First-principles data

Ag$_{2}$HgGeSe$_{4}$ (I$\bar{4}$2m, #121), (100) surface plane, thickness t = 11.8 Å by DFT-r2SCAN => ionization potential 6.11 eV
Ba$_{4}$CuPt$_{7}$ (P2/m, #10), dopants far apart by DFT-HSE06 (remark: doubtful: it includes the strain energy of another functional's geometry) => defect pairing energy (negative when pairing is favourable) 0.004 eV
B2 MnPd (Pm-3m), Sn substituting for Pd, 1 in 16 by DFT-r2SCAN (remark: not the ground state) => lattice parameter a 3.127 Å, mean dopant–neighbour distance over the 8 closest atoms 2.785 Å, ΔV$_{atom}$/V$_{atom}$ 1.504 %
SrUSe$_{2}$O$_{8}$ (P$\bar{1}$, #2) by HISS => calculated widest DOS gap near the Fermi level E$_{F}$ 4.702 eV, calculated highest occupied to lowest unoccupied eigenvalue gap 4.702 eV
CrMnRuAs (F$\bar{4}$3m, #216), (110) surface plane, thickness t = 8.3 Å by DFT-r2SCAN => N(E) within ~0.2 eV of E$_{F}$ 0.469 states/eV per atom, spin polarization ratio near the Fermi energy 84.25 %, maximum atom-resolved spin moment 4.230 Bohr magnetons
alpha-ZrSi by r²SCAN+SOC => V/N 17.7 Å³/atom [expt.: volume = 17.41 Å³/atom (diffraction)]
Cs$_{2}$TcBr$_{6}$ (Fm$\bar{3}$m, #225), (110) surface plane, thickness t = 3.7 Å by optB88-vdW => N(E) within ~0.2 eV of E$_{F}$ 1.799 states/eV per atom
C15 NbCo$_{2}$ (Fd$\bar{3}$m, #227), Zr on the Co site (Zr$_\text{Co}$), doped with 6.25% zirconium by TM => N(E) within ~0.4 eV of E$_{F}$ 1.444 states/eV per atom
K$_{2}$CdSn (Cmcm, #63) by r²SCAN+D3(BJ) => calculated highest occupied to lowest unoccupied eigenvalue gap 0.146 eV
Lu$_{3}$In$_{3}$Te$_{2}$Se$_{4}$ (P1, #1) by DFT-r2SCAN => calculated E$_{g}$ 1.03 eV
CsICl$_{6}$ (R$\bar{3}$m, #166), (11$\bar{2}$0) surface plane, thickness t = 5.0 Å by DFT (LDA) => E$_{vac}$ − E$_{CBM}$ 5.86 eV
Cd$_{4}$Zn$_{3}$S$_{7}$ (Imm2, #44) by DFT-HSE06 => calculated widest DOS gap near the Fermi level E$_{F}$ 2.420 eV, calculated highest occupied to lowest unoccupied eigenvalue gap 2.420 eV
Cs3PdH5 (P4/mbm), neutral Cs vacancy (10-fold site), 36-atom cell by mBEEF => calculated widest DOS gap near the Fermi level E$_{F}$ 2.943 eV, calculated highest occupied to lowest unoccupied eigenvalue gap 0.000 eV
V$_{3}$Cr$_{4}$W (Im$\bar{3}$m, #229) by MACE-MPA-0 (machine-learned potential) => V/N 12.9 Å³/atom
HfV$_{2}$B$_{6}$ (P$\bar{3}$1m, #162), C on the B site (C$_\text{B}$), site fraction 1/18 by DFT-PBEsol => ΔE$_{sub}$ 1.86 eV
Sc$_{2}$HfRu$_{3}$ (P4/mmm, #123) by rev-vdW-DF2 => N(E) within ~0.2 eV of E$_{F}$ 0.599 states/eV per atom
Ca$_{3}$NiIn$_{3}$Ge$_{2}$ (P$\bar{6}$2m, #189) by DFT-PBEsol => bulk modulus B$_{0}$ 61 GPa
Ti$_{6}$In$_{2}$N (P$\bar{3}$m1, #164), (10$\bar{1}$0) surface plane, thickness t = 5.1 Å by DFT-PBEsol => workfunction 4.16 eV
Au$_{6}$Cu$_{5}$ (Immm, #71), Zn on the Au site (Zn$_\text{Au}$) (next to 5 Au and 6 Cu), site fraction 1/18 by DFT-r2SCAN => ΔE$_{sub}$ -0.20 eV
MoBiF$_{6}$ (R$\bar{3}$, #148), Sb on the Bi site (Sb$_\text{Bi}$), site fraction 1/4 by DD-RSH-CAM => calculated widest DOS gap near the Fermi level E$_{F}$ 5.773 eV, calculated highest occupied to lowest unoccupied eigenvalue gap 5.773 eV, net spin magnetization integrated over the cell 12 Bohr magnetons, maximum atom-resolved spin moment 2.683 Bohr magnetons
Cd$_{7}$S$_{3}$SeTe$_{3}$ (Cm, #8), Bi on the Te site (Bi$_\text{Te}$) (site 1 of 3), site fraction 1/9 by DFT (LDA) => calculated highest occupied to lowest unoccupied eigenvalue gap 0.000 eV
ScNbSi (I4/mmm, #139) by SevenNet-0 (machine-learned potential) => bulk modulus B$_{0}$ 125 GPa
BeCdSe$_{2}$ (Pmc2$_{1}$, #26), (010) surface plane, thickness t = 7.0 Å by DFT-r2SCAN => surface energy σ 0.43 J m-2
TiCu2Al (Fm-3m) by DFT-PBEsol => N(E) within ~0.4 eV of E$_{F}$ 0.446 states/eV per atom